Computed values

We ran SevenNet-l3i5 (machine-learned potential) on MgPb₂Zn₃Te₆ (P3m1, trigonal) and found that its volume per atom is 35.5 Å³ per atom.

We ran r²SCAN+rVV10 on SrPbZn₂O₂S₂ (P3m1, trigonal) and found that its threshold energy for strong absorption (10 per micrometer) is 3.382 eV, its 589 nm reflectivity is 19.40 %, its refractive index n (λ = 589 nm) is 2.574, its extinction coefficient at 589 nm is 0.000, its refractive index n (λ = 193 nm) is 2.279 and its extinction coefficient at 193 nm is 1.361.

When Ba2SrZr2HfO9 (P-3m1) is calculated with SCAN (remark: doubtful: it includes the strain energy of another functional's geometry), the heat of formation is -3.70 eV atom⁻¹.

When TaRu (P4/mmm, tetragonal) (under uniaxial strain of +0.75% in the [001] direction) is calculated with PET-OMat-S (machine-learned potential), the volume per atom is 16.0 Å³ per atom. Experiment gives unstrained TaRu (P4/mmm) a volume of 15.79 Å³/atom (diffraction).